Calculated properties

hexagonal NbSe2 (P63/mmc)
functional: r2SCAN+D3(BJ)
a-axis lattice constant: 3.470 angstrom
unit cell dimension c: 25.02 angstrom
density ρ: 6.388 g/cm3
nearest-neighbor distance averaged over all atoms: 2.597 angstrom
experiment: a = 3.44, c = 25.24 Å (4H, phase reported at Nb excess x 0.05-0.17); NbSe2 (2H, P63/mmc): density 6.3 g/cm³

cubic Laves phase UAl2
functional: DFT (PBEsol)
a-axis lattice constant: 7.614 angstrom
density ρ: 8.789 g/cm3
nearest-neighbor distance averaged over all atoms: 2.847 angstrom
experiment: a = 7.82 Å (cF24), density 8.14 g/cm³ (face-centered cubic)

trigonal Cd5NiO6 (P31m)
functional: TASK
density of states N(E) averaged over approximately EF ± 0.4 eV: 0.212 states/eV per atom
electron spin polarization in an energy window around EF: -86.79 %
largest local magnetic moment (spin contribution): 1.744 Bohr magnetons

trigonal SrAl2SnO6 (P-3m1)
functional: rev-vdW-DF2
elastic stiffness coefficient c33: 279.4 GPa
elastic stiffness coefficient c44: 93.07 GPa
Poisson's ratio (Voigt–Reuss–Hill average): 0.335

monoclinic Cd4Zn2S3Te3 (Cm), (001) plane strained biaxially by +1%
functional: Stillinger-Weber (force field)
strain energy: 1.818 meV atom⁻¹
⟨σ∥⟩ (tension positive): 1.062 GPa

monoclinic Ti2P2O9 (P21/c), under uniaxial strain of -1.6% in the [010] direction
functional: MACE-MPA-0 (machine-learned potential)
V/N: 16.0 A^3/atom
experiment: unstrained Ti2P2O9 (P-1): volume 14.88 Å³/atom (diffraction)

tetragonal Ta4CrFe3 (I4/mmm), I4/mmm ordering, 42% unlike pairs
functional: MACE-MPA-0 (machine-learned potential)
relative energy vs. P4/mmm ordering: -12.63 meV atom⁻¹

MgZnS2 (P-4m2)
functional: HSE06 hybrid DFT
calculated minimum direct energy gap: 3.789 eV

triclinic C18H10S4 (P-1), under 4 GPa
functional: r2SCAN+rVV10
calculated electronic band gap: 0.71 eV

cubic CuIr7 (Fm-3m), (001) plane strained biaxially by -2%
functional: GFN1-xTB (tight binding)
strain energy: 9.879 meV atom⁻¹
⟨σ∥⟩ (tension positive): -6.047 GPa

Ag3CuRu2 (Amm2)
functional: AM05
calculated electronic band gap: 0.00 eV

orthorhombic VWO4 (Pmc21)
functional: HSE06 hybrid DFT
density of states N(E) averaged over approximately EF ± 0.4 eV: 0.098 states/eV per atom
electron spin polarization in an energy window around EF: 1.07 %
largest local magnetic moment (spin contribution): 1.585 Bohr magnetons

tetragonal LaNi2O4 (I41/a)
functional: DFT (PBEsol)
isotropic aggregate VS: 2.721 km s⁻¹
Debye temperature from elastic constants: 405.9 K

orthorhombic LiHSe (Pmc21)
functional: DFT (PBEsol)
V/N: 17.7 A^3/atom

WCo (Pmma)
functional: DFT (PBEsol)
bulk modulus K: 308 GPa

orthorhombic Mg2TiSiN4 (Pmn21), (001) plane strained biaxially by +1%
functional: HSE06 hybrid DFT
a-axis lattice constant: 6.428 angstrom
unit cell dimension b: 5.740 angstrom
unit cell dimension c: 4.991 angstrom
density ρ: 3.257 g/cm3
nearest-neighbor distance averaged over all atoms: 1.844 angstrom
distance from magnesium to the closest atom in its first coordination shell: 2.041 angstrom